Cl1 La1 O1 in P4/nmm by GGA-PBEsol => average volume per atom 18.9 Å³/atom [lab value: volume = 19.46 Å³/atom (diffraction)]
As2 Co4 Lu1 in Pmn21 by GGA-PBE => average volume per atom 13.6 Å³/atom
O4 Ti1 V1 in I-4m2 by PET-OMat-S (machine-learned potential) => average volume per atom 11.6 Å³/atom
beta-cristobalite SiO2 in I-42d, +1% biaxial strain in the (001) plane by non-SCC DFTB (tight binding) => average volume per atom 14.3 Å³/atom [lab value: unstrained SiO2 (P3121): volume = 12.58 Å³/atom (diffraction)]
RbOs2O6 in Fd-3m by GGA-PBEsol => average volume per atom 14.5 Å³/atom [lab value: volume = 14.34 Å³/atom (2 K, diffraction)]
Ag1 Al2 Co1 in R3m by GGA-PBE => average volume per atom 15.0 Å³/atom
SiSn in F-43m by GGA-PBE => average volume per atom 27.9 Å³/atom
ordered Ga0.5In0.5As0.5Sb0.5 in P3m1 by GGA-PBEsol => average volume per atom 28.4 Å³/atom
Cd1 Cu1 O4 Pb2 in P4/mmm by r²SCAN => average volume per atom 16.4 Å³/atom
ordered Rb0.5Na0.5PbCl3 in P4/mmm by DFT-LDA => average volume per atom 33.2 Å³/atom
ordered Hf0.5Zr0.5O2 in P-4m2, +3% biaxial strain parallel to (001) by GGA-PBE => average volume per atom 12.0 Å³/atom
delafossite CuInO2 in R-3m by PBE+D3(BJ) => average volume per atom 13.9 Å³/atom [lab value: volume = 13.60 Å³/atom (diffraction)]
Cu1 O1 in Cmce, -1.2% biaxial strain parallel to (001) by r²SCAN+rVV10 => average volume per atom 9.8 Å³/atom [lab value: unstrained Cu1 O1 (C2/c): volume = 10.13 Å³/atom (diffraction)]
MgZnO2 in R3m, +1.2% biaxial strain in the (0001) plane by rigid-ion Morse (force field) => average volume per atom 12.0 Å³/atom
ordered W0.5Mo0.5Se3 in P4/mmm by DFT-LDA => average volume per atom 29.2 Å³/atom
ordered PbS0.5Se0.5 in R-3m by DFT-LDA => average volume per atom 26.1 Å³/atom